| formula | space group | system | theory | remark | result | observed |
|---|---|---|---|---|---|---|
| Rb2Cd5As4 | Cmcm | - | HSE06 | - | calculated largest eigenvalue gap in the neighborhood of the Fermi level 0.310 eV; calculated occupied-unoccupied gap 0.310 eV | - |
| zinc-blende ZnSe | - | Ca_Zn, site fraction 1/16 | r2SCAN+D3(BJ) | - | calculated largest eigenvalue gap in the neighborhood of the Fermi level 1.968 eV; calculated occupied-unoccupied gap 1.968 eV | undoped ZnSe (F-43m): band gap = 2.8 eV (0 K) |
| Cs2FeNiC6N6 | Fm-3m, cubic | neutral V_Cs, 32-atom supercell | HSE06 | - | calculated largest eigenvalue gap in the neighborhood of the Fermi level 3.877 eV; calculated occupied-unoccupied gap 0.000 eV; M_tot per cell 5 μB; max. atomic spin moment m_s 1.757 μB | - |
| BaV2F6 | P-31m, trigonal | neutral v_F, 27-atom supercell | HSE06 | not the ground state | calculated largest eigenvalue gap in the neighborhood of the Fermi level 2.244 eV; calculated occupied-unoccupied gap 2.244 eV; M_tot per cell 19 μB; max. atomic spin moment m_s 2.500 μB | - |
| CrSbSe3 (chromium antimony triselenide) | Pnma, orthorhombic | Hg_Sb, site fraction 1/8 | rMS-RPBEl | - | calculated largest eigenvalue gap in the neighborhood of the Fermi level 0.641 eV; calculated occupied-unoccupied gap 0.000 eV | undoped CrSbSe3 (Pnma): band gap = 0.7 eV (polycrystal, resistivity against temperature) |
| K2NiF4-type C2S | I4/mmm, tetragonal | - | r2SCAN+rVV10 | - | calculated largest eigenvalue gap in the neighborhood of the Fermi level 4.833 eV; calculated occupied-unoccupied gap 4.833 eV | - |
| SnGe3Si6 | Imm2, orthorhombic | neutral O_i, 30-atom supercell | HSE06 | - | calculated largest eigenvalue gap in the neighborhood of the Fermi level 0.683 eV; calculated occupied-unoccupied gap 0.683 eV | - |
| La2Ti2SiO9 | C2/m | Ce substituting for La (19-fold site), 1 in 4 | HSE06 | - | calculated largest eigenvalue gap in the neighborhood of the Fermi level 2.688 eV; calculated occupied-unoccupied gap 1.226 eV; M_tot per cell 1 μB; max. atomic spin moment m_s 0.968 μB | - |
| In5Al3As8 | R3m, rhombohedral | Si_As (site 3 of 8), site fraction 1/24 | HSE06 | - | calculated largest eigenvalue gap in the neighborhood of the Fermi level 0.978 eV; calculated occupied-unoccupied gap 0.000 eV | - |
| YFBr2 | - | Te_Br in a sheet, site fraction 1/18 | GAM | doubtful | calculated largest eigenvalue gap in the neighborhood of the Fermi level 1.779 eV | - |
| Na2IrF6 (sodium hexafluoroiridate(IV)) | P-31m, trigonal | - | HSE06 | - | calculated largest eigenvalue gap in the neighborhood of the Fermi level 2.421 eV; calculated occupied-unoccupied gap 2.061 eV; max. atomic spin moment m_s 0.638 μB | - |
| Ba2ZrGeO6 | Fm-3m | Ga substituting for Ge, 1 in 4 | PBEsol | - | calculated largest eigenvalue gap in the neighborhood of the Fermi level 3.870 eV; calculated occupied-unoccupied gap 0.000 eV | - |